Al₂Co₂O₅ (P6₃/mmc) | PBE+U | magnetic moment 0.00 μB/atom
CGeSi₆ (Pm) | RPBE | calculated band gap 0.00 eV
Ni₃Pt (P2/m) | optB88-vdW | magnetic moment 0.52 μB/atom [experimental value: Ni0.75Pt0.25 (alloy): saturation moment per atom 0.44 μB]
Al₅Ti₂W (Pmm2), +2% equibiaxial strain in (001) | DFT-PBE | density of states within about 0.2 eV of the Fermi level 0.555 states/eV per atom
MgSSeZn (P3m1), -1.2% equibiaxial strain in (0001) | DFT-PBE | hole mass (harmonic mean over directions) 0.362 m_e | energy relative to the unstrained cell 1.831 meV/atom | mean in-plane stress, positive in tension -1.154 GPa
Al₂Ga₃InSb₆ (Cm), under uniaxial strain of -1.6% in the [010] direction | PET-MAD-S 1.6 (machine-learned potential) | volume 29.9 Å³/atom
Li2TaNbO6 (C2), -1% biaxial strain in the (100) plane | SevenNet-0 (machine-learned potential) | energy relative to the unstrained cell 0.939 meV/atom | mean in-plane stress, positive in tension -1.226 GPa
Ga4N2PAs (Pm) | DFT-PBEsol | lattice constant a 5.929 Å | lattice constant b 3.526 Å | lattice constant c 6.146 Å | density 5.335 g/cm³ | mean distance to the nearest neighbour 2.075 Å | β of the conventional cell 90.03 °
ordered Mg₀.₇₅Zn₀.₂₅O (R-3m) | DFT-PBEsol | calculated band gap 3.07 eV
α-N₂SZr₂, +2.4% equibiaxial strain in (11-20) | DFT-r2SCAN | volume 15.0 Å³/atom [experimental value: unstrained N2SZr2 (P-3m1): volume 14.43 Å³/atom (diffraction)]
CdS₂Te₂Zn₃ (Cmm2), under uniaxial strain of +1.5% in the [001] direction | DFT-PBEsol | volume 24.8 Å³/atom
ordered MoSe₁.₅Te₀.₅ (P3m1), -1% equibiaxial strain in (0001) | PBE+D3(BJ) | energy relative to the unstrained cell 2.854 meV/atom | mean in-plane stress, positive in tension -2.120 GPa